Computed values

Task: estimate the r2SCAN result for Cs2Te2O5 (space group #38).
Answer: volume 22.4 Å³/atom

Task: estimate the r2SCAN+rVV10 result for ZnNiLaGe2 (space group #119).
Answer: volume 17.9 Å³/atom

In the lab, ScNi2Ga (Fm-3m) shows a volume of 13.67 Å³/atom (diffraction).
Q: What does PBEsol give for ScNi2Ga (space group Fm-3m)?
A: The volume is 13.2 Å³/atom.

Q: What does r2SCAN give for TiTlSbO6 (space group #149)?
A: The volume is 12.3 Å³/atom.

In the lab, Pb3V2O8 (R-3m) shows a volume of 16.27 Å³/atom (diffraction).
Q: What does r2SCAN give for gamma-lead orthovanadate?
A: The volume is 14.5 Å³/atom.

Q: What does r2SCAN+rVV10 give for TlCs2SbI6 (space group #12)?
A: The volume is 47.4 Å³/atom.

Task: estimate the r2SCAN result for SrBeO2 (space group R-3c).
Answer: volume 13.1 Å³/atom

Q: What does r2SCAN+rVV10 give for BeN3Cl (space group #12)?
A: The volume is 15.6 Å³/atom.

Experiment gives UCsO3Cl (P21/m) a volume of 22.59 Å³/atom (296 K, diffraction).
Task: estimate the r2SCAN result for UCsO3Cl (space group #12).
Answer: volume 27.6 Å³/atom

Q: What does r2SCAN give for ZnPt2Ge3 (space group #115)?
A: The volume is 17.8 Å³/atom.

Q: What does r2SCAN give for ScZn2Ga3 (space group P-3m1)?
A: The volume is 16.2 Å³/atom.

Task: estimate the r2SCAN result for Ca2TiGeO6 (space group P21/m).
Answer: volume 10.8 Å³/atom